- Cr1 Mo1 Sb4 [P2], -3% biaxial strain in the (010) plane: GGA-PBE distance from Cr to its farthest first-shell neighbor 2.683 Å, strain perpendicular to the (010) plane 2.637 %
- Mo1 Re1 S4, atomically thin sheet: LDA+SOC (remark: doubtful: the average over energy may be far from the value at the Fermi level itself, and can even change the other way) N(E) within ~0.2 eV of EF 0.536 states/eV per atom
- wurtzite zinc sulphide: GGA-PBE calculated minimum direct energy gap 2.291 eV; vs expt.: band gap = 3.91 eV (2H, 2 K, gap at Gamma)
- Pb3Hf2ZrO9 [P4/mmm]: GGA-PBE (remark: doubtful) effective mass of electrons 0.28 m_e
- Ag1 Cu1 O8 Sr4 [C2/m]: GGA-PBE a-axis lattice constant 13.04 Å, length of lattice vector b 4.023 Å, lattice parameter c 7.996 Å, calculated density 5.403 g/cm3, mean nearest-neighbor separation 2.121 Å, β (conventional cell) 107.9 °
- Si4CGe3 [Amm2], +1.6% uniaxial strain along [010], other dimensions held: GGA-PBEsol (remark: doubtful) N(E) within ~0.2 eV of EF 0.133 states/eV per atom
- wurtzite zinc telluride: GGA-PBE compression modulus 43 GPa; vs expt.: ZnTe (F-43m): bulk modulus = 51 GPa
- Ge1 Hf1 O8 Si2 [Pmmm]: PET-OMat-S (machine-learned potential) G_Hill 124.8 GPa, polycrystalline Young's modulus (Hill) 315.9 GPa, isotropic Poisson ratio (VRH) 0.265, longitudinal sound velocity vl (polycrystalline) 7.960 km s⁻¹, vt (polycrystal) 4.498 km s⁻¹, Debye temperature from elastic constants 696.9 K
- magnesium selenide (MgSe) [P6₃mc]: WC (remark: doubtful: it includes the strain energy of another functional's geometry) enthalpy of formation -1.24 eV per atom; vs expt.: MgSe (NaCl type (B1), Fm-3m): formation enthalpy = -272 kJ/mol, or -1.41 eV/atom (298 K)
- Zn2Cd2SSeTe2 [Pmm2]: HSE06@PBE calculated band gap 1.24 eV
- TiSiC2 [R3m], on the lattice of ZrSiC2: HSE calculated band gap 1.83 eV
- In5P3As2 [Imm2]: GGA-PBEsol Debye temperature from elastic constants 269.3 K
- Mn1 S2 Se2 W1 [P3m1]: rev-vdW-DF2 net magnetic moment μ 0.20 μB/atom
- cubic Ba₂BiSbO₆, +2.4% biaxial strain in the (001) plane, other dimensions held: HSE06@PBE calculated minimum direct energy gap 3.883 eV
- Mo2 O12 Sr4 V1 [P1̄]: r²SCAN largest local magnetic moment (spin contribution) 0.950 μ_B
- Pb2TiSnO6 [Pmm2], +0.5% biaxial strain in the (010) plane: MACE-MPA-0 (machine-learned potential) cell volume per atom 13.8 Å³ per atom
- ordered Sn₀.₁₂₅Ge₀.₈₇₅ [P4̄3m]: GGA-PBE G_Hill 38.78 GPa, polycrystalline Young's modulus (Hill) 94.11 GPa, elastic stiffness constant C11 93.16 GPa, elastic stiffness constant C12 35.53 GPa, elastic stiffness constant C44 47.30 GPa, isotropic Poisson ratio (VRH) 0.213
- demicheleite-(I) (bismuth sulfide iodide) [Pnma], +3% uniaxial strain along [010], other dimensions held: PBE0@PBE calculated minimum direct energy gap 3.159 eV; vs expt.: unstrained BiSI (Pnma): smallest direct gap = 1.63 eV (room-temperature photoluminescence peak)
- C2 Cr1 Mo1 [P6₃/mmc], -3% biaxial strain in the (0001) plane: GGA-PBEsol elastic strain energy 39.13 meV atom⁻¹, mean in-plane normal stress in the tension-positive convention -23.84 GPa
- Co5 F12 Mg1 [Cmmm]: PBE+U a-axis lattice constant 6.706 Å, length of lattice vector b 6.710 Å, lattice parameter c 9.544 Å
- B4 Co13 Ho4 [Cmmm]: GGA-PBE enthalpy of formation -0.15 eV per atom
- zirconium tetraiodide (ZrI₄) [P4̄3m], +2% biaxial strain in the (001) plane, other dimensions held: rev-vdW-DF2 calculated minimum direct energy gap 2.656 eV
- Ni1 Pd2 Pt1 Si2 [P4̄m2], +1.5% biaxial strain in the (100) plane: r²SCAN calculated band gap 0.00 eV
- CePd2Si2 [I4/mmm], -1.6% biaxial strain in the (001) plane: GGA-PBEsol strain perpendicular to the (001) plane 1.702 %
- lead(II) telluride (PbTe) [Fm3̄m], at 4 GPa: WC G_Hill 33.34 GPa, polycrystalline Young's modulus (Hill) 85.71 GPa, elastic stiffness constant C11 182.7 GPa, elastic stiffness constant C12 8.42 GPa, elastic stiffness constant C44 15.21 GPa; vs expt.: PbTe (Fm-3m) at ambient pressure: Young's modulus = 58 GPa, C12 = 7.64 GPa (single crystal, 303.2 K), C44 = 13.1 GPa (single crystal); PbTe (altaite, Fm-3m) at ambient pressure: C11 = 105.3 GPa (298 K); PbTe (rock salt, Fm-3m) at ambient pressure: shear modulus = 21.1 GPa (ultrasonic sound velocity)
- hcp cadmium metal [P6₃/mmc]: revPBE cell volume per atom 23.9 Å³ per atom; vs expt.: volume = 21.59 Å³/atom (diffraction)
- ordered Sn₀.₅Si₀.₅C [R3m]: GGA-PBEsol direction-averaged hole mass mh (harmonic mean) 0.402 m_e, G_Hill 117.1 GPa, polycrystalline Young's modulus (Hill) 285.5 GPa, elastic stiffness constant C11 342.5 GPa, elastic stiffness constant C12 88.78 GPa
- Cu1 O1 Te1 V1 [P4/nmm]: GGA-PBEsol calculated density 7.055 g/cm3, mean nearest-neighbor separation 2.307 Å, a-axis lattice constant 3.590 Å, lattice parameter c 9.427 Å, average nearest-neighbor distance at the 4-coordinate V site 2.017 Å
- TaSi [P63/mmc], at 3 GPa: optB88-vdW calculated band gap 0.00 eV
- Co6 Ta1 Ti1 [P4/mmm]: GGA-PBE enthalpy of formation -0.24 eV per atom
- ordered Hf₀.₂₅Ti₀.₇₅Si₀.₇₅Ge₀.₂₅ [Pm]: PET-OMAD-S (machine-learned potential) cell volume per atom 15.4 Å³ per atom
- B1 In1 N2 [P3m1]: HSE03 calculated minimum direct energy gap 1.675 eV